DFT results

Q: What does HSE give for AlCr6Ge [Pm-3, no. 200] (same cell size and shape as Mo6AlGe) (remark: without LO-TO splitting)?
A: The highest zone-center phonon frequency is 367 cm-1.

Q: What does r²SCAN give for iron thiochromite [C2/m, no. 12]?
A: The shortest distance from S to its first shell of neighbours is 2.214 Å and the longest distance from S to its first shell of neighbours is 2.443 Å.

Q: What does HISS give for MoVF6 [R-3, no. 148]?
A: The net magnetic moment is 0.62 μB/atom.

Q: What does GGA-PBEsol give for ordered La2Se0.5S1.5Po [Cm, no. 8]?
A: The static dielectric constant is 16.5.

Task: estimate the GGA-PBEsol result for HfNbMo [Imma].
Answer: longitudinal speed of sound in a polycrystal 4.872 km/s, transverse speed of sound in a polycrystal 2.341 km/s and elastic Debye temperature 297.0 K

Q: What does rVV10 give for SiSeH2 [Cm] (on the lattice of SiSH2)?
A: The mean distance to the nearest neighbour is 1.591 Å and the mean distance from the Se site to its 3 nearest neighbours is 2.432 Å.

Q: What does GGA-PBEsol give for C54 titanium digermanide?
A: The electron-phonon coupling constant λ is 0.266 and the electrons' mean free path at 300 K is 11.72 nm.

Task: estimate the GGA-PBEsol result for PdBa2H4 [I4/mmm, no. 139].
Answer: lowest optical phonon at the zone centre (negative if imaginary) 68.92 cm⁻¹

Task: estimate the HSE result for BeCs4P2 [R-3m, no. 166].
Answer: formation energy -0.40 eV/atom

Q: What does DFT-LDA give for Ir3Mn [Pm-3m, no. 221] (remark: without LO-TO splitting)?
A: The highest zone-center phonon frequency is 192 cm-1.

Q: What does optB88-vdW give for WSeTe [Cm]?
A: The volume is 24.3 Å³/atom.

Task: estimate the r2SCAN+D3(BJ) result for SnMgO2 [I4mm, no. 107] (under biaxial strain of +1% in the (100) plane).
Answer: lowest optical phonon at the zone centre (negative if imaginary) 218.9 cm⁻¹

Task: estimate the HSE result for AlPTeSe3 [P1, no. 1].
Answer: mean electron effective mass 0.59 m_e

Task: estimate the PET-MAD-S 1.6+D3(BJ) (machine-learned potential) result for MgSrNBr [R-3m, no. 166].
Answer: shear modulus (Hill average) 39.23 GPa, Young's modulus (Hill average) 97.36 GPa, elastic constant C11 121.5 GPa, elastic constant C12 41.49 GPa, elastic constant C13 26.37 GPa and elastic constant C33 132.2 GPa

Task: estimate the GGA-PBEsol result for Zn2BeSTe2 [P6_3mc, no. 186].
Answer: formation energy -0.49 eV/atom

Q: What does PBEsol+D3(BJ) give for NaGeO6I [P312, no. 149]?
A: The formation energy is -1.24 eV/atom.

Measurements on AlAsO4 (P3121) find a volume of 13.66 Å³/atom (diffraction).
Task: estimate the HSE result for AlAsO4 [Cmmm].
Answer: volume 8.9 Å³/atom

Q: What does mBEEF give for BaNa2SiSe4 [I-42m, no. 121]?
A: The formation energy is -1.34 eV/atom.

Q: What does r²SCAN give for Ba2CaLaSb2 [P-4m2]?
A: The lowest optical phonon at the zone centre (negative if imaginary) is -44.02 cm⁻¹.

Q: What does r²SCAN give for Cd3SnSSe3 [R3m, no. 160] (at a pressure of 1 GPa)?
A: The change in volume is -1.419 %.

Q: What does PBE0 give for Mg2SrH6 [P4/mmm, no. 123] (remark: without LO-TO splitting)?
A: The highest zone-center phonon frequency is 1797 cm-1.

Q: What does PET-OMat-S (machine-learned potential) give for MoRbTeO6 [P312, no. 149] (uniaxially strained by -0.5% along [0001])?
A: The volume is 17.5 Å³/atom.

Task: estimate the GGA-PBEsol result for ordered Ba0.5Sr0.5S0.25Se0.75 [Pmmm, no. 47].
Answer: calculated band gap 1.94 eV

Q: What does revM11 give for SnSi5 [P2/m, no. 10] (same cell size and shape as GeSi5)?
A: The calculated band gap is 4.14 eV.

Q: What does r²SCAN give for PdIrO4 [Cmmm, no. 65] (+2.25% biaxial strain in (001), no Poisson relaxation)?
A: The calculated band gap is 0.00 eV.

Task: estimate the PET-OMat-S (machine-learned potential) result for ordered Zn0.2Cd0.8Se0.2Te0.8 [Imm2, no. 44].
Answer: volume 33.6 Å³/atom

Q: What does EAM (force field) give for Ta2Pd [I4/mcm]?
A: The shear modulus (Hill average) is 60.24 GPa, the Young's modulus (Hill average) is 165.8 GPa, the energy relative to the P4/nmm structure is 223.8 meV/atom, the Poisson's ratio (Hill average) is 0.377, the longitudinal speed of sound in a polycrystal is 4.593 km/s and the transverse speed of sound in a polycrystal is 2.044 km/s.

Q: What does PET-OMat-S (machine-learned potential) give for B2AsN [P-4m2, no. 115] (at a pressure of 2 GPa) (remark: without LO-TO splitting)?
A: The highest zone-center phonon frequency is 812 cm-1.

Q: What does r²SCAN give for Sc2InN3 [Immm] (at 10 GPa)?
A: The lattice constant a is 3.191 Å, the lattice constant b is 4.499 Å, the lattice constant c is 9.497 Å, the density is 6.010 g/cm³, the mean distance to the nearest neighbour is 2.212 Å and the shortest distance from Sc to its first shell of neighbours is 2.193 Å.

Task: estimate the GGA-PBEsol result for NbOsAs [F-43m].
Answer: Poisson's ratio (Hill average) 0.346, longitudinal speed of sound in a polycrystal 5.278 km/s, transverse speed of sound in a polycrystal 2.560 km/s and elastic Debye temperature 329.1 K

Task: estimate the GGA-PBEsol result for zircon lutetium vanadate (at a pressure of 6 GPa).
Answer: lowest optical phonon at the zone centre (negative if imaginary) 44.56 cm⁻¹, mean electronic relative permittivity 4.584, long-wavelength refractive index (mean over directions) 2.141 and birefringence (extraordinary less ordinary index) 0.188

Task: estimate the rVV10 result for AlInS3 [Cmc2_1, no. 36].
Answer: shear modulus (Hill average) 16.55 GPa, Young's modulus (Hill average) 43.57 GPa and Poisson's ratio (Hill average) 0.317